Q: What does r²SCAN give for Au3VTe4 (P-42m)?
A: The density is 8.662 g/cm³, the mean distance to the nearest neighbour is 2.644 Å, the lattice constant a is 6.091 Å, the lattice constant c is 5.954 Å and the mean distance from the V site to its 4 nearest neighbours is 2.547 Å.

Task: estimate the PBEsol+DMFT result for Mn4TaNbO9 (P3c1).
Answer: largest lasting moment of a d shell in the paramagnet 4.832 μB and largest instantaneous moment of a d shell 4.849 μB

Q: What does r²SCAN give for Ag4SnGeSe2Te4 (Cm)?
A: The density is 5.869 g/cm³, the mean distance to the nearest neighbour is 2.616 Å, the lattice constant a is 7.597 Å, the lattice constant b is 13.39 Å, the lattice constant c is 7.181 Å and the β of the conventional cell is 90.47 °.

Task: estimate the PET-OMat-S (machine-learned potential) result for nickeline (NiAs) (P6_3/mmc, no. 194) ((10-10) in-plane biaxial strain of +3%, no out-of-plane cell relaxation) (remark: without LO-TO splitting).
Answer: highest zone-center phonon 224 cm-1

Task: estimate the HSE06 result for Ba2TiTaO6 (Fm-3m, no. 225) (at a pressure of 4.5 GPa).
Answer: theoretical band gap 0.00 eV

Q: What does PBEsol give for ilmenite-type ZnSnO3 (R-3, no. 148) (-0.5% [0001] uniaxial strain)?
A: The theoretical smallest direct gap is 1.468 eV.
In experiments on unstrained ZnSnO3 (R-3), the optical gap is 3.7 eV (at an unstated temperature, by optical absorption).

Task: estimate the r²SCAN result for In7GaAs4P4 (Pm, no. 6).
Answer: volume 26.3 Å³/atom

Task: estimate the OFR2 result for MnCo4Al5 (P4/mmm, no. 123).
Answer: magnetic moment 0.17 μB/atom

Task: estimate the vdW-DF3-opt1 result for V2MoGe2 (P4/mbm, no. 127) ((110) in-plane biaxial strain of +1%).
Answer: density of states within about 0.2 eV of the Fermi level 0.923 states/eV per atom

Task: estimate the TASK result for Hg2Sn2STe3 (Pmmm).
Answer: density of states within about 0.2 eV of the Fermi level 0.319 states/eV per atom

Task: estimate the LDA result for In3Se2S (P3m1, no. 156).
Answer: formation energy -0.52 eV/atom

Q: What does r²SCAN give for D019 WCo3 (P6_3/mmc, no. 194) ((10-10) in-plane biaxial strain of +1.6%) (remark: doubtful)?
A: The energy relative to the unstrained cell is 8.470 meV/atom and the mean in-plane stress, positive in tension is 7.758 GPa.

Task: estimate the PBEsol result for MoCu3S4 (Imm2, no. 44).
Answer: volume 18.5 Å³/atom

Q: What does PBEsol give for Ti2SiGeO8 (Pmma, no. 51) (in the unit cell of Sn2SiGeO8)?
A: The electron effective mass is 0.61 m_e.

Task: estimate the EV93 result for Sr3NiN2O (P4/mmm) (+0.75% biaxial strain in the (001) plane).
Answer: largest spin moment on one atom 1.019 μB

Q: What does HSE06 give for NaTbO2 (I41/amd)?
A: The largest spin moment on one atom is 5.882 μB.

Q: What does MACE-MPA-0 (machine-learned potential) give for MnZn2InN (P4/mmm, no. 123)?
A: The shear modulus (Hill average) is 20.78 GPa, the Young's modulus (Hill average) is 57.74 GPa, the elastic constant C11 is 106.1 GPa, the elastic constant C12 is 75.97 GPa, the elastic constant C13 is 67.61 GPa and the elastic constant C33 is 151.7 GPa.

Task: estimate the PET-MAD-S 1.6 (machine-learned potential) result for CdSiSbAs (I2_12_12_1, no. 24).
Answer: volume 27.1 Å³/atom

Task: estimate the GLLB-SC result for MgZn5Se6 (P3m1, no. 156) (in the unit cell of MgZn5S6).
Answer: theoretical smallest direct gap 3.307 eV

Task: estimate the SevenNet-l3i5 (machine-learned potential) result for RbKNaSb (P6_3mc, no. 186).
Answer: volume 40.2 Å³/atom

Q: What does LDA give for BaSnCl4 (P4/mmm, no. 123)?
A: The elastic Debye temperature is 202.5 K.

Task: estimate the PBEsol result for V2Mn3Au (P63/mmc).
Answer: elastic constant C33 386.9 GPa, elastic constant C44 78.20 GPa, Poisson's ratio (Hill average) 0.330, longitudinal speed of sound in a polycrystal 6.036 km/s, transverse speed of sound in a polycrystal 3.042 km/s and elastic Debye temperature 436.8 K

Task: estimate the TM result for ZrCrSb (Pnma, no. 62) (uniaxial ε_[010] = +1.6%, ε⊥ = 0).
Answer: magnetic moment 0.00 μB/atom

Task: estimate the r²SCAN result for Ca2ZnSi (Fm-3m).
Answer: formation energy -0.37 eV/atom

Task: estimate the r2SCAN+rVV10 result for Cu5Pd (P4/mmm, no. 123).
Answer: density of states within about 0.2 eV of the Fermi level 0.327 states/eV per atom

Q: What does PBEsol give for Cu4Zn2SiGeS8 (C2, no. 5) (+1% [010] uniaxial strain)?
A: The hole mass (harmonic mean over directions) is 0.541 m_e, the energy relative to the unstrained cell is 0.336 meV/atom and the uniaxial stress, positive in tension is 0.625 GPa.

Q: What does HSE06 give for Zn6Sn (R-3m) (remark: doubtful: it includes the strain energy of another functional's geometry)?
A: The formation energy is 0.14 eV/atom.

Q: What does PBEsol give for Co3NiCu2 (P4mm, no. 99) ((001) in-plane biaxial strain of -0.5%)?
A: The strain normal to the (001) plane is 0.646 %.

Task: estimate the PBEsol result for Fe2Co2Si (R-3m, no. 166).
Answer: shear modulus (Hill average) 109.4 GPa, Young's modulus (Hill average) 283.1 GPa, elastic constant C11 424.2 GPa, elastic constant C12 160.0 GPa, elastic constant C13 115.8 GPa and elastic constant C33 427.4 GPa

Q: What does HSE06 give for a two-dimensional structure of B2NP (in the unit cell of B2NAs)?
A: The theoretical smallest direct gap is 2.713 eV.

Q: What does HSE06 give for Nb6WFe (Amm2, no. 38) (in the unit cell of V6WFe)?
A: The theoretical band gap is 0.00 eV.

Q: What does PET-MAD-S 1.6+D3(BJ) (machine-learned potential) give for AgCd2InS4 (I-42m)?
A: The formation energy is -0.74 eV/atom.